DFT results

Crystal & Space group & Case & Theory & Remark & Result & expt. \\
\hline
TmMnGe & P-62m, #189 & - & DFT-r2SCAN & - & rigidity modulus 55 GPa; modulus of elasticity in tension 136 GPa & - \\
K3BiTe3 & P2_13, #198 & - & DFT-HSE06 & - & theoretical direct gap E_g^dir 2.18 eV; theoretical E_g^SOC 1.68 eV & - \\
orthorhombic vanadium hemicarbide & - & Bi in dilute solid solution & DFT-r2SCAN & - & bismuth heat of solution 5.70 eV; Bi solution enthalpy at saturation 5.70 eV; Bi solute misfit volume ΔV 10.3 Å3 & - \\
La2Rh3Ge & R-3m, #166 & - & DFT-r2SCAN & - & net spin moment 0.00 μB/atom & - \\
SrTm2O4 & Pnma, #62 & - & r²SCAN+rVV10 & - & density 8.40 g/cc; formation energy with respect to competing phases -30 meV/atom & - \\
BaPd2Zn2 & I4/mmm, #139 & - & DFT-r2SCAN & - & atomic volume 21.2 Å³/atom & - \\
SnMoF5 & C2/c, #15 & - & r²SCAN+U & - & density 4.83 g/cc; formation energy with respect to competing phases 25 meV/atom & - \\
SmNiZn2(041) slab & Cmcm, #63 & spin-unpolarized & DFT-r2SCAN & - & electron work function 3.45 eV & - \\
GaAsTe2 & R-3m, #166 & - & r²SCAN+rVV10 & - & bulk elastic modulus 49 GPa & - \\
Be2GeSiN4 & I-4, #82 & - & DFT-HSE06 & - & smallest vertical energy difference, up to 5 eV, between the electron band and the next band near the conduction band edge in HSE06 0.02 eV & - \\
Ti3CN2(010) slab & Immm, #71 & - & DFT-r2SCAN & - & r²SCAN adsorption energy E_ads of molecularly adsorbed NH3 -0.72 eV & - \\
Ti2ZnAl(102) slab & P4/mmm, #123 & - & DFT-r2SCAN & - & electron work function 4.36 eV & - \\
Ag2MgSnTe4 & I-42m, #121 & - & r²SCAN+rVV10 & - & net spin moment 0.00 μB/atom & - \\
hexagonal antiperovskite Ba3SbN(11-20) slab & P6_3/mmc, #194 & - & DFT-r2SCAN & - & specific surface energy 0.57 J/m^2 & - \\
NiAs-type vanadium monophosphide & - & - & DFT-r2SCAN & - & theoretical energy gap 0.00 eV & - \\
gallium monosulfide & R-3m, #166 & - & rev-vdW-DF2 & - & density 3.84 g/cc; formation energy with respect to competing phases 5 meV/atom & GaS (P63/mmc): density = 3.864 g/cm³ \\
Sr6YCr(BO3)6 & R-3, #148 & - & DFT-HSE06 & - & theoretical energy gap 5.41 eV & - \\
B2 HfRu & Pm-3m & - & DFT-r2SCAN & - & density 13.77 g/cc; formation energy with respect to competing phases -289 meV/atom; cohesive energy per atom 7.19 eV atom⁻¹; N(E_F) 0.17 per eV per atom & - \\
Rh2MnGa & Fm-3m, #225 & - & DFT-r2SCAN & - & net spin moment 0.00 μB/atom & - \\
Mg3Se2S & P-3m1, #164 & - & the study of doping limits (r²SCAN+rVV10, against HSE06's band edges) & - & Fermi-level limit for hole doping, measured upward from the top of the valence band -0.14 eV; n-type pinning energy below the CBM -0.14 eV & - \\
wolframite-type indium orthoniobate & - & - & DFT-HSE06 & - & ΔH_f -2.33 eV atom⁻¹ & - \\
BiAsSe3 & Pnma & - & optB86b-vdW & - & ΔH_f -0.22 eV atom⁻¹ & - \\
Zn2GeSiP4 & I-4, #82 & Mn_Si center & r²SCAN, against HSE06's band edges & - & depth of the donor charge transition level from the CBM 1.53 eV; E_A − E_V 0.89 eV; depth ΔE of the deepest defect level from the closer of E_c and E_v 0.89 eV & - \\
stillwellite-type BaBAsO5(10-10) slab & - & - & band alignment in G0W0 (on r²SCAN's bands) & - & E_vac − E_VBM (G0W0, lowest-energy surface) 9.14 eV; one-shot GW electron affinity at the most stable facet 1.87 eV & - \\
Ge2TeSe & R-3m & - & r²SCAN+rVV10 & - & atomic volume 24.0 Å³/atom & - \\
CaRhO3 & Cmcm, #63 & - & DFT-r2SCAN & - & ΔH_f -1.93 eV atom⁻¹ & - \\
Fe2GeO5 & P-1, #2 & - & DFT-HSE06 & - & maximum on-site magnetic moment 4.04 Bohr magnetons; saturation magnetic polarisation J_s 0.00 T; min(E_non-FM) − E_FM -38 meV per magnetic atom & - \\
gallium(III) antimonide & P4/nmm, #129 & - & r²SCAN+rVV10 & - & bulk elastic modulus 32 GPa & GaSb (F-43m): bulk modulus = 56.2 GPa (300 K, from elastic constants) \\
TaCo2B2 & C2/m, #12 & - & DFT-r2SCAN & - & ΔH_f -0.36 eV atom⁻¹ & - \\
LaNi5Si2(103) slab & Immm, #71 & - & RPBE & - & ΔE_H (RPBE) -0.492 eV; ΔE_ads(CO) at the RPBE level -1.59 eV; RPBE adsorption energy of H relative to that of CO 1.10 eV & - \\
NbGaSi(113) slab & Fdd2, #43 & - & DFT-r2SCAN & - & specific surface energy 1.88 J/m^2 & - \\
Li2FeCl4 & Imma & - & a search for hops corrected by DFT (r²SCAN+U+rVV10 and a learned potential, which alone relaxed some or all structures) & here with no correction for the supercell's size & activation barrier for chlorine vacancy migration in three dimensions 0.717 eV & - \\